Simulation summary

Compound	Space group	Case	lab value	Theory	Remark	Result
HfTi4N5	I4/mmm	-	-	DFT (PBEsol)	-	near-Fermi-level density of states (DOS, window half-width ≈ 0.4 eV) 0.407 states/eV per atom
Fe3GeTe2	P6_3/mmc	-	saturation moment per atom = 0.7391 μB (2 K, vibrating-sample magnetometry)	HSE06+D3(BJ)	-	magnetization M 1.33 μB/atom
Be2GeSiAs3P	P1	-	-	vdW-DF-cx	-	calculated VBM–CBM gap 0.63 eV
MgCu2P2O8	P1	-	-	hybrid DFT (HSE06)	doubtful	calculated width of the largest electronic gap close to EF 3.640 eV
Y5RuCu4	P4/mmm	(110) face, 4.8 Å thick film	-	DFT (r2SCAN)	doubtful	near-Fermi-level density of states (DOS, window half-width ≈ 0.2 eV) 0.771 states/eV per atom
Zr3Te	P4/mmm	-	-	DFT (PBEsol)	-	bulk modulus K 109 GPa
Sc8As3SeS4	R-3m	I_S defect (site 1 of 2), 1 out of 8	-	DFT (PBEsol)	-	substitution energy 3.11 eV
Mg2Zn3S4O	C2	-	-	hybrid DFT (HSE06)	-	mean nearest-neighbour (NN) distance of oxygen for a coordination number of 4 2.017 Å; mean nearest-neighbour (NN) distance of sulfur for a coordination number of 4 2.383 Å